zirconium cobalt nickel germanide (ZrCo3Ni3Ge6) [P31m, no. 157] was studied in r²SCAN+rVV10, where its density of states within about 0.4 eV of the Fermi level equals 0.589 states/eV per atom.

The (11-20) surface of Mg2Zn3S2Te3 [R3m] (6.3 Å film) was studied in PBEsol, where its calculated band gap equals 2.02 eV.

A (110) slab of calcium niobium oxide (CaNbO4) [P-1, no. 2] (3.7 Å slab) was studied in HSE06, where its calculated band gap equals 4.46 eV.

Mg2La2BiSbO [Cmcm, no. 63] was studied in TM, where its density of states within about 0.4 eV of the Fermi level equals 0.455 states/eV per atom.

A (100) slab of Pt8Ni intermetallic [I4/mmm, no. 139] (16.5 Å slab) was studied in SevenNet-0 (machine-learned potential), where its surface energy equals 1.81 J/m².

Within PBEsol, a film, in (0001) orientation, of Rh (thickness ~13 Å, Pd replacing the outermost Rh atoms) is found to have a work function of 5.20 eV.

Within SCAN0, Sb at the S position (SbS) (site 1 of 4) in AgHgPS4 [Pc, no. 7] (1 out of 16) (remark: doubtful) is found to have a calculated widest gap near the Fermi level of 1.890 eV. In the lab, undoped AgHgPS4 (Pc) shows a band gap of 2.63 eV (optical band gap).

Vanadium at the In position in φ-AgIn2 (1 out of 16) was studied in MS0 (remark: doubtful: it includes the strain energy of another functional's geometry), where its substitution energy equals 0.93 eV.